Computed values

When diantimony triselenide (space group Pnma) (-4.5% strain along the [001] axis, no transverse cell relaxation) is calculated with PBE+D3(BJ), the mean nearest-neighbour distance is 2.707 angstrom, the shortest center-to-vertex distance in the Se coordination polyhedron is 2.664 angstrom and the longest center-to-vertex distance in the Se coordination polyhedron is 2.769 angstrom.

We ran r2SCAN meta-GGA on KLaHf2O6 (potassium lanthanum hafnium oxide) (space group P4/mmm) and found that its volume is 13.7 Å^3/atom.

When barium manganese trioxide (space group R3m) (under biaxial strain of +4.5% in the (0001) plane, other dimensions fixed) is calculated with optB88-vdW, the maximum local spin moment is 2.549 Bohr magnetons. In experiments on unstrained BaMnO3 (hexagonal, P63/mmc), the ordered moment is 3 μB (for Mn, 1.8 K).

We ran GW (G0W0@PBE) on anhydrous lithium hydroxide (space group P4/nmm) and found that its calculated band gap is 7.49 eV.

We ran MACE-MPA-0+D3(BJ) (machine-learned potential) on ZrSn3S8 (zirconium tin sulfide) (space group C2/m) (uniaxial strain ∥ [010]: -0.5%) and found that its volume is 22.1 Å^3/atom.

When HfNbTa2Mo4 intermetallic (space group P4/mmm) is calculated with SevenNet-0 (machine-learned potential), the volume is 17.3 Å^3/atom.

We ran MACE-MPA-0 (machine-learned potential) on BaCaO2 (barium calcium oxide) (space group R-3m) and found that its frequency of the lowest Γ-point optical mode (negative values denote imaginary frequencies) is -186.9 cm⁻¹.

When HfPt3Si4 (hafnium platinum silicide) (space group Pm) is calculated with DFT (PBE), the mean density of states in a window of roughly ±0.2 eV centred on EF is 0.503 states/eV per atom.

When a sheet of Ge2SeS is calculated with rev-vdW-DF2, the E_vac − E_CBM is 3.35 eV.

We ran rSCAN on silver sulfobromide (space group R3) (remark: doubtful) and found that its hole effective mass mh* harmonically averaged over directions is 2.155 m₀.

We ran DFT (PBEsol) on InBiS2 (indium bismuth sulfide) (space group P-6m2) and found that its formation enthalpy is -0.12 eV per atom.

When W2SSe3 (space group C2/m) is calculated with rev-vdW-DF2, the volume is 20.0 Å^3/atom.

We ran PBE+D3(BJ) on MgCaPBr (space group R3m) and found that its calculated minimum direct band gap is 2.054 eV.

When Mg2HgZnTe4 (magnesium mercury zinc telluride) (space group R3m) is calculated with DFT-LDA, the volume is 31.8 Å^3/atom.

When a sheet of germanium(II) selenide (ε = +2.4% along the shortest lattice translation, zero transverse strain) is calculated with DFT-LDA, the hole effective mass mh* harmonically averaged over directions is 0.156 m₀.

When SnGeSi (space group P3m1) is calculated with PET-OMAD-S (machine-learned potential), the volume is 25.5 Å^3/atom.

When a sheet of VReS4 (vanadium rhenium sulfide) (biaxially strained in plane by -1%) is calculated with HSE06 hybrid DFT, the VBM depth below vacuum is 6.12 eV.

We ran BLYP on MnFe2Ni3 intermetallic (space group C2/m) ((100) in-plane biaxial strain of -0.5%) and found that its magnetic moment per atom is 1.54 μ_B/atom.

We ran WC on Fe2Co3Pt3 (space group R-3m) and found that its calculated band gap is 0.00 eV.

We ran r2SCAN meta-GGA on Bi4O4SeTe (space group C2/m) and found that its hole effective mass mh* harmonically averaged over directions is 0.392 m₀.

When W4SSe7 (space group Pm) ((001) in-plane biaxial strain of +1%) is calculated with PET-OMAD-S+D3(BJ) (machine-learned potential), the volume is 18.8 Å^3/atom.

When baria (space group P4/nmm) is calculated with r2SCAN+rVV10 (remark: without LO-TO splitting), the highest phonon wavenumber at q = 0 (without LO–TO splitting) is 314 cm⁻¹. When BaO (Fm-3m) is measured, the highest zone-centre phonon is 146 cm⁻¹ (infrared TO mode).

When SnHfSiGeO8 (space group I-4m2) is calculated with DFT-LDA, the calculated minimum direct band gap is 2.464 eV.

We ran REBO (force field) on a sheet of moly disulfide (+1% in-plane uniaxial strain perpendicular to the shortest lattice vector) and found that its elastic strain energy is 1.266 meV atom⁻¹ and its uniaxial membrane stress (negative in compression) is 1.401 N/m.

We ran optB88-vdW on CoNi6Cu intermetallic (space group P4/mmm) (+1.6% strain along the [001] axis, no transverse cell relaxation) and found that its magnetic moment per atom is 0.62 μ_B/atom.

We ran MACE-MPA-0 (machine-learned potential) on Mg4GeSiO8 (space group F-43m) (in the unit cell of Mg4SnSiO8) (remark: without LO-TO splitting) and found that its highest phonon wavenumber at q = 0 (without LO–TO splitting) is 703 cm⁻¹.

When GePbCSn (space group P3m1) is calculated with MACE-MPA-0 (machine-learned potential) (remark: without LO-TO splitting), the highest phonon wavenumber at q = 0 (without LO–TO splitting) is 459 cm⁻¹.

When Fe7CoNi6 intermetallic (space group P4/mmm) (uniaxial strain ∥ [001]: +1.2%) is calculated with DFT (PBEsol), the volume is 10.8 Å^3/atom.

We ran DFT (PBE) on Fe2PtNi intermetallic (space group P2/m) and found that its formation enthalpy is -0.07 eV per atom.

When aluminium antimonide (space group F-43m) (uniaxial strain ∥ [111]: -1%) is calculated with PBE+D3, the hole effective mass mh* harmonically averaged over directions is 0.180 m₀. Experiment gives unstrained AlSb (F-43m) a hole mass of 0.4 m_e.

We ran DFT (PBE) on wurtzite SiGe (space group P63mc) and found that its calculated minimum direct band gap is 0.387 eV.

When B2 PdBe is calculated with DFT (PBE) (remark: doubtful), the mean density of states in a window of roughly ±0.4 eV centred on EF is 0.340 states/eV per atom.